Calculated properties

We ran LDA on K2Te (Fm-3m) and found that its calculated direct band gap is 2.251 eV.
When LT-TiPtGe is calculated with HSE06, the calculated direct band gap is 2.630 eV.
When cristobalite-like germanium diselenide (I-42d) is calculated with LDA (remark: doubtful: it relaxed to a cell whose proportions differ from the given one's by over 8%), the calculated direct band gap is 1.411 eV. As measured, GeSe2 (P21/c) has a band gap of 2.5 eV (crystalline).
We ran LDA on sodium hexafluorophosphate (NaPF6) (Fm-3m) ((001) biaxial strain, ε∥ = +4.5%, ε⊥ = 0) and found that its calculated direct band gap is 6.926 eV.
When InI (Cmcm) is calculated with PBEsol, the calculated direct band gap is 0.932 eV.
When CaC2-type barium peroxide is calculated with LDA, the calculated direct band gap is 1.977 eV.
When B1 barium sulfide (ε_biax = +1% in the (001) plane) is calculated with HSE06@PBE, the calculated direct band gap is 3.169 eV. When unstrained BaS (NaCl structure, Fm-3m) is measured, the smallest direct gap is 3.94 eV (2 K, at X).
When wurtzite cadmium selenide (at 2 GPa) is calculated with HSE06@PBE, the calculated direct band gap is 1.525 eV. Measurements on CdSe (P63mc) at ambient pressure find a band gap of 1.74 eV (300 K).
When NaCl-type silver chloride is calculated with r2SCAN, the calculated direct band gap is 3.548 eV. In the lab, it shows a smallest direct gap of 5.1 eV (roughly, at an unstated temperature, from the absorption edge).
When 2H-SiC (P63mc) (+3% biaxial strain in the (0001) plane) is calculated with PBEsol, the calculated direct band gap is 3.462 eV. Experiment gives unstrained SiC (cubic, F-43m) a smallest direct gap of 6.0 eV (300 K).
We ran PBEsol0 on rubidium chloride (RbCl) (Pm-3m) (with the lattice vectors of CsCl) and found that its calculated direct band gap is 6.561 eV. As measured, unstrained RbCl (NaCl type, Fm-3m) has a band gap of 8.2 eV.
When Li2CaPbO4 (lithium calcium lead oxide) (I-42m) (with the lattice vectors of Li2CaGeO4) is calculated with HSE06@PBE, the calculated direct band gap is 3.225 eV.